* RbNaH2O2 (Pm): DFT (PBEsol) electron band mass 0.49 mₑ
* Pb2RuNbO6 (I4/m): DFT (PBEsol) density of states N(E) averaged over approximately E_F ± 0.4 eV 0.309 states/eV per atom, spin polarization near the Fermi level -55.33 %, largest on-site spin moment 0.732 Bohr magnetons
* GeSi2N4 (I-42d): PET-MAD-S 1.6 (machine-learned potential) V/N 10.1 Å3/atom
* Pb6C5Ge (P3m1): optB88-vdW formation energy per atom 1.34 eV atom⁻¹
* PdCoFe2 (Amm2): MACE-MPA-0 (machine-learned potential) formation energy per atom 0.02 eV atom⁻¹
* InGaN2 (P4/mmm): PET-MAD-S 1.6 (machine-learned potential) K_0 215 GPa
* ordered Mg0.2Zn0.8O (I-4), -2% biaxial strain in the (001) plane: DFT (PBEsol) V/N 11.7 Å3/atom
* NbCu3Se2S2 (Cmm2): DFT (PBEsol) (remark: doubtful) electron band mass 1.09 mₑ
* wurtzite GaSb (P63mc), at 2 GPa: SCAN calculated band gap 0.20 eV [expt.: GaSb (P63mc): band gap 0.84 eV (nanostructure, monochromated valence EELS onset)]
* Pb3C2Ge (Cmc21): DFT (PBE) V/N 23.6 Å3/atom
* CeBaNaPO6 (F-43m), on the lattice of NaBaCeSbO6: DFT (PBEsol) mean nearest-neighbour distance 2.106 angstrom, average nearest-neighbor distance at the 6-coordinate P site 1.818 angstrom
* Pt2PbO3 (Cmmm): DFT (PBEsol) V/N 15.1 Å3/atom
* ordered Ta1.5Nb1.5Ga2 (Amm2): r2SCAN meta-GGA V/N 16.6 Å3/atom
* BiCuRb2F6 (P4/mmm): PET-MAD-S 1.6 (machine-learned potential) (remark: without LO-TO splitting) highest optical phonon frequency at Γ 380 cm^-1
* WRuO5 (Amm2), +2.25% biaxial strain in the (010) plane: DFT (PBE) density of states N(E) averaged over approximately E_F ± 0.2 eV 0.304 states/eV per atom
* AlFeCe2O6 (P4/mmm): DFT (PBE) mass per unit volume 6.924 g cm⁻³, mean nearest-neighbour distance 2.045 angstrom, lattice constant a 3.798 angstrom, length of lattice vector c 7.632 angstrom, average nearest-neighbor distance at the 12-coordinate Ce site 2.690 angstrom